| Compound | Symmetry | System | Theory | Result | lab value |
|---|---|---|---|---|---|
| Pb2ZrSnSe6 | Cm | - | PBEsol | lattice parameter along the a axis 12.74 Å; lattice constant b 8.654 Å; c 5.689 Å; density 5.856 g/cm3; ⟨d_NN⟩ 2.591 Å; β (conventional cell) 96.87 deg | - |
| B2NP | Cm | biaxially strained by +1.5% in the (001) plane | PBEsol | lattice parameter along the a axis 10.88 Å; lattice constant b 2.917 Å; c 6.924 Å; density 3.143 g/cm3; ⟨d_NN⟩ 1.699 Å; minimum first-shell distance around B 1.544 Å | - |
| Si2CGe | R3m | +0.75% uniaxial deformation along [11-20] | PBE | lattice parameter along the a axis 3.454 Å; c 17.86 Å; density 3.788 g/cm3; ⟨d_NN⟩ 2.044 Å; minimum first-shell distance around C 1.914 Å; maximum first-shell bond length around carbon 2.072 Å | - |
| NaBa2Fe3O6 | Fmmm | - | PBE+U | lattice parameter along the a axis 8.713 Å; lattice constant b 11.70 Å; c 14.71 Å | - |
| Sr3TiRu2O9 | Cmmm | - | PBE | lattice parameter along the a axis 5.585 Å; lattice constant b 16.77 Å; c 3.964 Å; density 5.876 g/cm3; ⟨d_NN⟩ 2.130 Å; minimum first-shell distance around Ru 1.978 Å | - |
| MgZnO2 | Pmmn | -2% biaxial strain in the (010) plane | PBEsol | lattice parameter along the a axis 2.948 Å; lattice constant b 4.322 Å; c 5.867 Å; density 5.405 g/cm3; ⟨d_NN⟩ 2.069 Å; minimum first-shell distance around Zn 2.099 Å | - |
| Ba3Mn2O8 | R-3m | +1.5% uniaxial deformation along [0001] | PBEsol | lattice parameter along the a axis 5.631 Å; c 21.57 Å; density 5.467 g/cm3; ⟨d_NN⟩ 1.913 Å; minimum first-shell distance around Mn 1.678 Å; maximum first-shell bond length around manganese 1.698 Å | unstrained Ba3Mn2O8 (R-3m): density = 5.25 g/cm³; unstrained Ba3Mn2O8 (R-3m): a = 5.711, c = 21.444 Å (295 K, diffraction) |
| ordered Ge1.5Si1.5N4 | P-6 | at a pressure of 20 GPa | PBE | lattice parameter along the a axis 7.638 Å; c 2.940 Å; density 4.631 g/cm3; ⟨d_NN⟩ 1.731 Å; minimum first-shell distance around Si 1.698 Å; maximum first-shell bond length around silicon 1.719 Å | - |
| ordered Sn0.5Ge0.5 | I-4m2 | +1% uniaxial deformation along [110] | PBEsol | lattice parameter along the a axis 5.485 Å; c 3.015 Å; density 7.007 g/cm3; ⟨d_NN⟩ 2.844 Å; minimum first-shell distance around Ge 2.844 Å; maximum first-shell bond length around germanium 3.015 Å | - |
| KLuS2 | R-3m | - | PBE | lattice parameter along the a axis 3.976 Å; c 22.07 Å; density 4.588 g/cm3; ⟨d_NN⟩ 2.839 Å | a = 3.949 Å (X-ray diffraction) |
| Sr2HfTiO6 | Pmm2 | biaxially strained by -2.4% in the (001) plane | PBEsol | lattice parameter along the a axis 3.914 Å; lattice constant b 7.742 Å; c 4.173 Å; density 6.534 g/cm3; ⟨d_NN⟩ 2.053 Å; minimum first-shell distance around Ti 1.820 Å | - |
| WMoTe4 | P-6m2 | - | rev-vdW-DF2 | lattice parameter along the a axis 3.549 Å; c 14.11 Å; density 8.527 g/cm3; ⟨d_NN⟩ 2.741 Å | - |
| Ge2ScGaS5 | P3m1 | at a pressure of 4 GPa | rev-vdW-DF2 | lattice parameter along the a axis 3.648 Å; c 14.56 Å; density 4.159 g/cm3; ⟨d_NN⟩ 2.517 Å; minimum first-shell distance around Sc 2.461 Å; maximum first-shell bond length around scandium 2.669 Å | - |
| Sr2FeO3Cl | P4/nmm | FM | PBEsol | lattice parameter along the a axis 3.879 Å; c 14.29 Å; density 4.859 g/cm3; ⟨d_NN⟩ 2.243 Å | Sr2FeO3Cl (P4/nmm): a = 3.92, c = 14.297 Å |
| TmFe2C2 | Fddd | - | PBE | lattice parameter along the a axis 5.938 Å; lattice constant b 8.328 Å; c 8.904 Å | - |
| ZrMoN2 | P-3m1 | - | PBE | lattice parameter along the a axis 2.967 Å; c 5.830 Å; density 8.040 g/cm3; ⟨d_NN⟩ 2.226 Å | - |
| RhNiAl2 | P4/mmm | at 3 GPa | PBE | lattice parameter along the a axis 2.945 Å; c 5.833 Å; density 7.076 g/cm3; ⟨d_NN⟩ 2.525 Å; minimum first-shell distance around Ni 2.507 Å; maximum first-shell bond length around nickel 2.507 Å | - |
| ordered Mg0.75Zn0.25O | Cmmm | +0.5% uniaxial deformation along [100] | PBE | lattice parameter along the a axis 6.065 Å; lattice constant b 8.520 Å; c 3.023 Å; density 4.301 g/cm3; ⟨d_NN⟩ 2.120 Å; minimum first-shell distance around Zn 2.155 Å | - |
| InAuO | Cmme | at 12 GPa | r²SCAN | lattice parameter along the a axis 5.967 Å; lattice constant b 8.581 Å; c 3.951 Å; density 10.76 g/cm3; ⟨d_NN⟩ 2.089 Å; minimum first-shell distance around In 2.232 Å | - |
| ScGaAl2O6 | R3 | +1% uniaxial strain along [0001] | PBEsol | lattice parameter along the a axis 4.969 Å; c 13.38 Å; density 4.609 g/cm3; ⟨d_NN⟩ 1.902 Å; minimum first-shell distance around Ga 1.950 Å; maximum first-shell bond length around gallium 2.078 Å | - |
| 14H-SiC | P3m1 | - | PBE | lattice parameter along the a axis 3.095 Å; c 35.43 Å; density 3.172 g/cm3; ⟨d_NN⟩ 1.895 Å; minimum first-shell distance around C 1.894 Å; maximum first-shell bond length around carbon 1.903 Å | a = 3.08, c = 35.277 Å (diffraction); SiC (α (6H), P63mc): density = 3.2 g/cm³ |
| Nb5N6 | P63/mcm | - | r²SCAN | lattice parameter along the a axis 5.209 Å; c 10.41 Å; density 7.450 g/cm3; ⟨d_NN⟩ 2.149 Å; minimum first-shell distance around Nb 2.135 Å; maximum first-shell bond length around niobium 2.192 Å | a = 5.193, c = 10.38 Å (diffraction) |
| ordered Ti0.5Hf0.5 | Pmm2 | - | PBEsol | lattice parameter along the a axis 2.986 Å; lattice constant b 4.711 Å; c 8.155 Å; density 9.831 g/cm3; ⟨d_NN⟩ 2.791 Å; minimum first-shell distance around Hf 2.740 Å | - |
| CuPt-ordered InP0.5As0.5 | - | +1% uniaxial deformation along [0001] | PBE | lattice parameter along the a axis 4.274 Å; c 21.23 Å; density 4.977 g/cm3; ⟨d_NN⟩ 2.610 Å; minimum first-shell distance around P 2.592 Å; maximum first-shell bond length around phosphorus 2.607 Å | - |